Q: What does PW91 give for cubic Bi2Zn3 [Pn-3m] (at 3 GPa) (remark: doubtful)?
A: The density of states within about 0.2 eV of the Fermi level is 0.279 states/eV per atom.

Q: What does MACE-MPA-0 (machine-learned potential) give for tetragonal PbBaO3 [I4/mcm]?
A: The volume is 16 Å³ per atom.
As measured, PbBaO3 (C2/m) has a volume of 15.47 Å³/atom (diffraction).

Task: estimate the DFT (r2SCAN) result for tetragonal Ti2PbBaO6 [P4/mmm].
Answer: density 7.123 g/cm³, mean distance to the nearest neighbour 2.141 Å, lattice constant a 3.971 Å, lattice constant c 7.929 Å and mean distance from the Ba site to its 12 nearest neighbours 2.820 Å

Q: What does DFT (r2SCAN) give for tetragonal AlGa2PAs2 [I-4m2] (+1% biaxial strain in the (001) plane)?
A: The volume is 22 Å³ per atom.

Q: What does DFT (PBE) give for YLuAl2O6 [P-3m1]?
A: The energy of formation is -3.3 eV per atom.

Task: estimate the RPBE+D3 result for monoclinic GeSiN2O [Cm] (-1.5% uniaxial strain along [100], other dimensions held).
Answer: computed band gap 3.6 eV

Task: estimate the DFT (PBE) result for orthorhombic In3Au2Pd [Cmmm] (-1% biaxial strain in the (100) plane) (remark: doubtful).
Answer: density of states within about 0.4 eV of the Fermi level 0.374 states/eV per atom

Q: What does GFN1-xTB (tight binding) give for In6P5As [Pmm2]?
A: The shear modulus (Hill average) is 21.89 GPa and the Young's modulus (Hill average) is 59.05 GPa.